## Cu₂TeI₆ (No. 148)
r2SCAN+D3(BJ) results
C13: 8.25 GPa
C33: 20.98 GPa
C44: 5.44 GPa
Hill-averaged Poisson ratio: 0.284

## D022 Al₃Ti
GGA-PBEsol results
C13: 48.52 GPa
C33: 226.9 GPa
C44: 97.80 GPa
Hill-averaged Poisson ratio: 0.177
longitudinal wave velocity of the polycrystalline aggregate: 8.255 km s⁻¹
transverse elastic wave velocity in the polycrystal: 5.173 km s⁻¹
experimental value: C13 = 45.5 GPa (tetragonal, single crystal), C33 = 217.5 GPa (tetragonal, single crystal), C44 = 92 GPa (tetragonal, single crystal), Poisson's ratio = 0.16 (single crystal)

## Ba₂CoPtN (barium cobalt platinum nitride) (No. 123), at the lattice parameters of Ca₂CoPtN
r²SCAN results
C13: 121.8 GPa
C33: 421.4 GPa
C44: 40.84 GPa
Hill-averaged Poisson ratio: 0.403
longitudinal wave velocity of the polycrystalline aggregate: 4.933 km s⁻¹
transverse elastic wave velocity in the polycrystal: 1.987 km s⁻¹

## Na2Ta2Se3S (P3m1)
GGA-PBEsol results
C13: 38.32 GPa
C33: 121.4 GPa
C44: 38.42 GPa
Hill-averaged Poisson ratio: 0.238
longitudinal wave velocity of the polycrystalline aggregate: 4.318 km s⁻¹
transverse elastic wave velocity in the polycrystal: 2.532 km s⁻¹